Computed values

- Al₆Ni (R-3), V_Al (q = 0) defect, 63-atom host supercell, Ni-rich regime: HSE (remark: doubtful: it includes the strain energy of another functional's geometry) formation energy 0.54 eV
- YZrGe, (100) film, about 8 Å thick (on the ordered crystal's own axes): WC density of states within about 0.2 eV of the Fermi level 1.001 states/eV per atom
- ZnHgSTe (P6₃mc), Se_Te defect, 1-in-8 replacement: HSE computed widest gap near the Fermi level 0.655 eV, computed gap between filled and empty levels 0.655 eV
- WOBr₂I₂ (C2/m), S_Br defect, x_S = 16.7%: vdW-DF-cx density of states within about 0.4 eV of the Fermi level 0.472 states/eV per atom
- Fe₂USi₂ (I4/mmm): r²SCAN density of states within about 0.2 eV of the Fermi level 0.698 states/eV per atom, spin polarisation near the Fermi level 35.10 %, largest spin moment on one atom 2.102 μB
- ordered Cd₀.₄Zn₀.₆O (Imm2), La_Cd defect, 1-in-6 replacement: HSE (remark: doubtful: it includes the strain energy of another functional's geometry) substitution energy -4.37 eV
- GaAlPSb (Cm), (010) surface, 8.2 Å film: GGA-PBEsol computed band gap 1.02 eV
- Ca₂BN₂F (Pnma), Si_B defect, 1-in-8 replacement: HSE substitution energy 3.21 eV
- AuAg4 (I4/m), (110) surface, 9.1 Å film: WC density of states within about 0.2 eV of the Fermi level 0.314 states/eV per atom
- CuPdSr₃(010) surface (P2₁/m), 8.3 Å slab: DFT-LDA work function 1.85 eV
- Zn₂MgS₃ (I-4m2), Sᵢ (q = 0) defect, pure-element reservoirs, 30-atom supercell: DFT-LDA (remark: doubtful: it includes the strain energy of another functional's geometry) formation energy 0.81 eV
- NiLiPO₄ (Cmcm): GGA-PBEsol largest spin moment on one atom 1.613 μB; vs observed: NiLiPO4 (olivine, Pnma): ordered moment = 2.2 μB (for Ni)
- TiHf₂O₆ (P4₂/mnm), Zr_Ti defect, 1-in-4 replacement: GGA-PBEsol computed widest gap near the Fermi level 2.711 eV, computed gap between filled and empty levels 2.711 eV
- η-Sn₄Au(100) surface (Ccce), 9.8 Å slab: GGA-PBEsol surface energy 0.67 J/m²
- Cu₂Au₃Zr₃(10-10) surface (P-62m), 11.9 Å slab: r²SCAN mean distance to the nearest neighbour 2.631 Å, distance between the film's outermost nuclei 10.38 Å, shortest distance between two atoms 2.528 Å
- SnSc₂O₂(100) surface (I4/mmm), 7.1 Å slab: SG4 density of states within about 0.2 eV of the Fermi level 0.276 states/eV per atom